Task: estimate the PET-MAD-S 1.6 (machine-learned potential) result for orthorhombic HfTiCSi in Pmn21 (remark: doubtful: it relaxed to a cell whose proportions differ from the given one's by over 8%).
Answer: G_VRH 88.37 GPa, E_VRH 215.4 GPa, Poisson's ratio νH in the Hill approximation 0.219, polycrystalline longitudinal elastic wave velocity vl 5.730 km s⁻¹, polycrystalline transverse sound velocity 3.437 km s⁻¹ and θD^el 461.2 K

Q: What does SevenNet-0 (machine-learned potential) give for trigonal In2PAs in P3m1 (under biaxial strain of -1.2% in the (0001) plane)?
A: The softest optical mode frequency at q = 0 (negative if unstable) is 35.74 1/cm.

Task: estimate the DFT (r2SCAN) result for Rb2AgCuTe2 in P-6m2.
Answer: CBM effective mass 0.12 m0

Q: What does hybrid DFT (HSE06) give for tetragonal BaMgO2 (barium magnesium oxide) in P4/nmm?
A: The theoretical band gap is 4.20 eV.

Q: What does hybrid DFT (HSE06) give for tetragonal MgCd4Te5 (magnesium cadmium telluride) in I-4m2 (under biaxial strain of -2% in the (001) plane)?
A: The V/N is 34.5 Å3/atom.

Q: What does revTPSS give for rhombohedral TiV2MoSe6 (titanium vanadium molybdenum selenide) in R3 (remark: doubtful: it includes the strain energy of another functional's geometry)?
A: The formation enthalpy is -0.73 eV atom⁻¹.

Task: estimate the hybrid DFT (HSE06) result for orthorhombic RhGaS (rhodium gallium sulfide) in Pmn21 (+1% uniaxial strain parallel to [010]) (remark: without LO-TO splitting).
Answer: highest Γ-point phonon frequency 419 1/cm

Task: estimate the PET-OMAD-S (machine-learned potential) result for tetragonal LiCuGa2Se4 (lithium copper gallium selenide) in I-42m.
Answer: formation enthalpy -0.65 eV atom⁻¹

Q: What does HISS give for cubic CdO (cadmium oxide) in Fm-3m (under biaxial strain of +1.6% in the (001) plane, other dimensions fixed)?
A: The energy relative to the unstrained structure is 6.746 meV/atom and the average in-plane stress (tensile positive) is 5.022 GPa.

Task: estimate the DFT-PBEsol result for tetragonal Mg4TaO5 (magnesium tantalum oxide) in I4/m.
Answer: formation enthalpy -2.21 eV atom⁻¹

Q: What does vdW-DF-C09 give for La3Y3Au4Zn2 in I4/mmm?
A: The density of states N(E) averaged over approximately EF ± 0.4 eV is 0.823 states/eV per atom.

Task: estimate the DFT (r2SCAN) result for monoclinic Cd2HgSeTe2 in Cm (applied [001]–[010] shear of +1.12%).
Answer: energy relative to the unstrained structure 0.266 meV/atom and shear stress component 0.230 GPa

Q: What does hybrid DFT (HSE06) give for monoclinic MgSbTe2Br in C2/m?
A: The softest optical mode frequency at q = 0 (negative if unstable) is 37.54 1/cm.

Q: What does DFT (LDA) give for trigonal Al3PAs2 in P3m1 (under biaxial strain of +2.4% in the (0001) plane, other dimensions fixed)?
A: The theoretical band gap is 1.30 eV.

Task: estimate the DFT (r2SCAN) result for triclinic ZnYGaSe2STe in P1 (remark: doubtful: it relaxed to a cell whose proportions differ from the given one's by over 8%).
Answer: theoretical minimum direct band gap 2.424 eV

Q: What does DFT-PBEsol give for tetragonal VNbWC3 (vanadium niobium tungsten carbide) in I4mm (+0.5% uniaxial strain parallel to [100])?
A: The softest optical mode frequency at q = 0 (negative if unstable) is 135.9 1/cm.

Q: What does DFT (r2SCAN) give for tetragonal Hf2CuNi3Al2 intermetallic in P-4m2?
A: The formation enthalpy is -0.57 eV atom⁻¹.

Task: estimate the DFT-PBEsol result for cubic ZnSe (+1.5% uniaxial strain parallel to [110]).
Answer: V/N 22.5 Å3/atom
Experiment gives unstrained ZnSe (F-43m) a volume of 22.76 Å³/atom (diffraction).

Task: estimate the DFT (LDA) result for NbPdGe in P-6m2.
Answer: density of states N(E) averaged over approximately EF ± 0.2 eV 0.737 states/eV per atom

Q: What does mBEEF give for L12 FePt3 (uniaxially strained by +3% along [110], zero transverse strain) (remark: not the ground state)?
A: The density of states N(E) averaged over approximately EF ± 0.2 eV is 0.849 states/eV per atom, the avg. Fermi velocity vF is 3.978 10⁵ m/s, the spin polarization around the Fermi energy is -21.02 %, the largest local spin magnetic moment μ_spin is 3.528 Bohr magnetons, the energy relative to the unstrained structure is 14.05 meV/atom and the σ (uniaxial, tension positive) is 10.03 GPa.
Measurements on unstrained FePt3 (Cu3Au type, Pm-3m) find an ordered moment of 3.3 μB (for Fe, atomically ordered, neutron diffraction).

Task: estimate the PET-OMat-S (machine-learned potential) result for Fe3Rh in Pm-3m (remark: not the ground state; without LO-TO splitting).
Answer: highest Γ-point phonon frequency 248 1/cm

Q: What does DFT-PBEsol give for K3Bi3Te2SSe3 in Cm (remark: doubtful)?
A: The directional harmonic mean hole mass ⟨1/mh*⟩⁻¹ is 0.717 m0.

Q: What does rVV10 give for Sc2CF2 MXene in P-3m1 (in the In2CF2 lattice) (remark: without LO-TO splitting)?
A: The highest Γ-point phonon frequency is 496 1/cm.

Q: What does HSE06+D3 give for H4GeNCl3 in R3 (remark: without LO-TO splitting)?
A: The highest Γ-point phonon frequency is 3458 1/cm.